Formula	Space group	Case	experiment	Functional	Volume [Å³ per atom]
Bi2K2MnTe5	Cm, #8	-	-	r2SCAN	35.6
BC3K2N3	P-62m, #189	-	-	r2SCAN	17.9
TiP2S6	Fdd2	-	volume 24.13 Å³/atom (diffraction)	r2SCAN	26.4
BiCaIO2	P2_1/m, #11	-	-	r2SCAN+rVV10	22.6
Fe3Ga2Ir3	P4/nmm, #129	-	-	r2SCAN	13.2
B6Be11Si2	C222, #21	-	-	PBE	8.1
NaNiSn	Cmcm	-	-	r2SCAN	21.1
Cs2F6Nb	C2/m, #12	-	Cs2F6Nb (P-3m1): volume 19.50 Å³/atom (293 K, diffraction)	r2SCAN	19.2
Cl10CrNi4	P-1, #2	-	-	r2SCAN+U+rVV10	20.4
Ag2CsSb2	I4/mmm, #139	-	-	r2SCAN+rVV10	29.9
disodium tellurite	P3_1, #144	-	Na2TeO3 (P21/c): volume 14.67 Å³/atom (diffraction)	PBE	15.7
MnMoO5Sr2	Ima2, #46	-	-	r2SCAN+U	14.4
MnV	Cmmm, #65	-	MnV (Pm-3m): volume 12.19 Å³/atom (diffraction)	r2SCAN	13.5
Gd2P4Y3	C2/m, #12	-	-	r2SCAN	25.2
Ba2CoO6Ta	C2/m, #12	-	-	r2SCAN+U	13.8
RbInSe2	R-3m	-	RbInSe2 (C2/c): volume 32.77 Å³/atom (diffraction)	r2SCAN+rVV10	28.4
Sr6Sn2NF	Fm-3m	-	-	PBE	28.9
H6NSi	R-3m, #166	-	-	r2SCAN+rVV10	11.0
Ti3B5C	P-62m	-	-	r2SCAN	8.3
Bi4Cd3K2	Cmce, #64	-	-	r2SCAN	31.4
Lu2NiOs3	R-3m, #166	-	-	PBE	16.9
YAsP4	P21/m	-	-	r2SCAN	21.1
Be2Co8Fe3Si3	Pm-3m, #221	-	-	r2SCAN	10.3
F5FeNi2O	I4_1md, #109	-	-	r2SCAN+U	11.1
CsSn2I5	I4/mcm	-	-	r2SCAN+rVV10	40.5
CoGa2NiSc2	P2_1/m, #11	non-spin-polarized	-	PBE	15.7
CaZn(CO3)2	R-3	-	-	PBE	11.1
Cl2Cs2F4Pb	I4/mmm, #139	-	-	r2SCAN+rVV10	23.3
AlF5Mg	Cm, #8	-	-	HSE06	11.9
MgTe4Zn3	P-4m2, #115	-	-	r2SCAN+rVV10	29.4
Li2SnSr	Fm-3m, #225	-	-	r2SCAN	23.1
CdMg5S6	P31m, #157	-	-	r2SCANh	23.0